First-principles data

PBE gives niobium digermanide (NbGe2) (space group I4/mmm, no. 139) a density of states within about 0.2 eV of the Fermi level of 0.325 states/eV per atom and a mean Fermi velocity of 6.785 10⁵ m/s. When Co (P63/mmc) is measured, the ordered moment is 1.71 μB (powder, for Co). revPBE predicts that alpha-cobalt metal (space group P6_3/mmc, no. 194) has a density of states within about 0.2 eV of the Fermi level of 0.899 states/eV per atom, a mean Fermi velocity of 3.274 10⁵ m/s, a spin polarisation near the Fermi level of -66.81 % and a largest spin moment on one atom of 1.650 μB. PBE predicts that VSnSe4 (space group P3m1, no. 156) (at 1.5 gigapascals) has a density of states within about 0.2 eV of the Fermi level of 0.416 states/eV per atom, a spin polarisation near the Fermi level of 68.80 % and a largest spin moment on one atom of 1.649 μB. r2SCAN gives TiNb2N3 (space group I4/mmm, no. 139) a density of states within about 0.2 eV of the Fermi level of 0.469 states/eV per atom. LAK predicts that BaSrCrBiSe6 (space group F-43m) has a density of states within about 0.2 eV of the Fermi level of 0.717 states/eV per atom, a spin polarisation near the Fermi level of 11.62 % and a largest spin moment on one atom of 2.989 μB. r2SCAN gives HfTa2C2Si (space group P3m1, no. 156) a density of states within about 0.2 eV of the Fermi level of 0.381 states/eV per atom. optB88-vdW gives Sc2AlAs3 (space group P-6m2, no. 187) a density of states within about 0.2 eV of the Fermi level of 0.189 states/eV per atom. PBEsol predicts that LaRh3Ga2 (space group P6/mmm, no. 191) (biaxially strained by -2% in the (0001) plane) (remark: doubtful: the k-mesh, or the interpolation on it, may be too coarse) has a density of states within about 0.2 eV of the Fermi level of 0.610 states/eV per atom. SCAN predicts that LiPtGa2 (space group Fm-3m, no. 225) has a density of states within about 0.2 eV of the Fermi level of 0.237 states/eV per atom and a mean Fermi velocity of 10.46 10⁵ m/s. r2SCAN predicts that Au3Ag2In2Sb3 (space group Pm, no. 6) has a density of states within about 0.2 eV of the Fermi level of 0.318 states/eV per atom. PBE gives TiMoH (space group Cm, no. 8) (uniaxial strain ε = -1% along [001]) a density of states within about 0.2 eV of the Fermi level of 0.723 states/eV per atom and a mean Fermi velocity of 3.564 10⁵ m/s. PBEsol gives TiWAl (space group Fmm2) (-1.6% uniaxial strain along [010]) a density of states within about 0.2 eV of the Fermi level of 0.826 states/eV per atom, an energy relative to the unstrained cell of 3.385 meV/atom and a uniaxial stress, positive in tension of -4.038 GPa. In the lab, Pd (Fm-3m) shows a shear modulus of 48 GPa (polycrystal, 298 K), a Young's modulus of 121 GPa, a C11 of 227 GPa (cubic, single crystal, 298 K, adiabatic) and a C12 of 176 GPa (single crystal, 300 K). r2SCAN predicts that Pd (space group Fm-3m) has a density of states within about 0.2 eV of the Fermi level of 2.058 states/eV per atom, a mean Fermi velocity of 2.915 10⁵ m/s, a shear modulus (Hill average) of 39.88 GPa, a Young's modulus (Hill average) of 111.7 GPa, an elastic constant C11 of 214.6 GPa and an elastic constant C12 of 171.5 GPa. LDA predicts that PbHgSSe (space group Pmm2) (at 6 GPa) has a density of states within about 0.2 eV of the Fermi level of 0.214 states/eV per atom and a mean Fermi velocity of 8.058 10⁵ m/s. r2SCAN gives InGa3N3Sb (space group P3m1, no. 156) (biaxially strained by -2.4% in the (0001) plane) a density of states within about 0.2 eV of the Fermi level of 0.112 states/eV per atom. PBEsol predicts that AlBi2FeO6 (space group R3, no. 146) (at 20 gigapascals) has a density of states within about 0.2 eV of the Fermi level of 0.441 states/eV per atom, a spin polarisation near the Fermi level of -99.96 % and a largest spin moment on one atom of 0.844 μB. r²SCAN+SOC predicts that rutile tungsten(IV) oxide (space group P4_2/mnm, no. 136) (biaxially strained by -3% in the (110) plane) has a density of states within about 0.2 eV of the Fermi level of 0.197 states/eV per atom. r2SCAN predicts that MoRu2Al (space group Fm-3m) has a density of states within about 0.2 eV of the Fermi level of 0.919 states/eV per atom and a mean Fermi velocity of 2.539 10⁵ m/s. PBE gives NiZr (space group Pm-3m) a density of states within about 0.2 eV of the Fermi level of 1.167 states/eV per atom and a mean Fermi velocity of 4.257 10⁵ m/s. PBE+D3(BJ) gives SnTiSe4 (space group P-3m1, no. 164) (constrained to the SnGeSe4 lattice) a density of states within about 0.2 eV of the Fermi level of 0.210 states/eV per atom. vdW-DF-cx predicts that a sheet of Fe2PCl has a density of states within about 0.2 eV of the Fermi level of 0.772 states/eV per atom, a spin polarisation near the Fermi level of -6.36 % and a largest spin moment on one atom of 2.145 μB. RPBE+D3 predicts that LiZnB2 (space group P-6m2, no. 187) (at 6 gigapascals) has a density of states within about 0.2 eV of the Fermi level of 0.142 states/eV per atom. LDA gives SbB2N3 (space group Fmm2) (remark: doubtful) a density of states within about 0.2 eV of the Fermi level of 0.087 states/eV per atom. r²SCAN+rVV10 predicts that HfNb4C2N3 (space group R3m, no. 160) (biaxially strained by -1.6% in the (0001) plane) has a density of states within about 0.2 eV of the Fermi level of 0.297 states/eV per atom.